We ran DFT-LDA on YNi2B2 [I4/mmm] and found that its magnetization M is 0.00 μB per atom.
We ran optB86b-vdW on PdSi2Se5 [Pm] and found that its magnetization M is 0.00 μB per atom.
We ran DFT (PBE) on Ba$_{3}$Cr$_{4}$Mn$_{2}$As$_{6}$ [#71] and found that its calculated energy gap is 0.00 eV.
When MnCl3 [R-3c] is calculated with r²SCAN+U, the mass per unit volume is 3.01 g/cm^3, the formation energy with respect to competing phases is 83 meV/atom and the N(E$_{F}$) is 0.26 per eV per atom.
When CaFe$_{4}$Au$_{3}$O$_{12}$ [#204] is calculated with r2SCAN meta-GGA, the average volume per atom is 10.7 Å³ per atom.
We ran HSE06 hybrid DFT on Rb3Lu2InO6 [C2/m] and found that its magnetization M is 0.00 μB per atom.
We ran HSE06 hybrid DFT on CsYTe$_{4}$ [#125] and found that its calculated energy gap is 0.70 eV.
We ran HSEsol on RhSbSe [P213] and found that its calculated energy gap is 1.25 eV.
When K2CaVCl6 [P21/c] is calculated with DFT (PBE), the magnetization M is 0.00 μB per atom.
We ran DFT (PBE) on Li$_{2}$BeS$_{2}$ [#115] and found that its average volume per atom is 14.7 Å³ per atom.
We ran r2SCAN meta-GGA on cesium tetrabromocuprate [#62] and found that its enthalpy of formation is -1.38 eV/atom.
As measured, AgI (phase not stated) has a band gap of 2.8 eV (direct). We ran r²SCAN+D4 on silver iodide [#194] and found that its calculated energy gap is 1.41 eV.
When KCuTe [P63/mmc] is calculated with HSE06 hybrid DFT, the calculated smallest direct gap is 1.61 eV, the mass per unit volume is 4.35 g/cm^3 and the formation energy with respect to competing phases is -46 meV/atom.
We ran DFT (PBEsol) on InPd6Sm [I4/mmm] (remark: 4f moments left out) and found that its magnetization M is 0.00 μB per atom.
We ran r2SCAN meta-GGA on KTcO(PO$_{4}$) [#15] and found that its average volume per atom is 12.6 Å³ per atom.
Experiment gives ThOTe (P4/nmm) a volume of 21.27 Å³/atom (100 K, diffraction). When ThOTe [R-3m] is calculated with r²SCAN+rVV10, the average volume per atom is 25.6 Å³ per atom.
We ran r²SCAN+rVV10 on SiH4 [P21/c] and found that its mass per unit volume is 0.87 g/cm^3, its formation energy with respect to competing phases is 2 meV/atom and its cohesive energy per atom is 2.83 eV/atom.
When ScNbGe [#129] (temperature: 1600) is calculated with PET-OMat, the mean linear thermal expansion coefficient from 300 to 1600 K by molecular dynamics with a universal interatomic potential is 11.3 ppm/K and the axial CTE anisotropy α$_{max}$ − α$_{min}$ (300–1600 K, universal MLIP MD) is 4.0 ppm/K.
We ran r²SCAN+U on NiHfF$_{6}$ [#148] and found that its mass per unit volume is 5.14 g/cm^3 and its formation energy with respect to competing phases is 13 meV/atom.
When ReSeBr$_{3}$ [#12] is calculated with r²SCAN+rVV10, the enthalpy of formation is -0.39 eV/atom.
We ran r2SCAN meta-GGA on WMnAl4 [P6422] and found that its average volume per atom is 14.9 Å³ per atom.
When BaCd2As2 [I4/mmm] is calculated with HSE06 hybrid DFT, the formation energy with respect to competing phases is 71 meV/atom.
When NaTi3TeS4 [P21/m] is calculated with r2SCAN meta-GGA, the magnetization M is 0.11 μB per atom.
As measured, PbI2 (hexagonal, P-3m1) has a band gap of 2.32 eV (298 K). We ran DFT (PBE) on lead iodide [#205] and found that its calculated energy gap is 2.19 eV.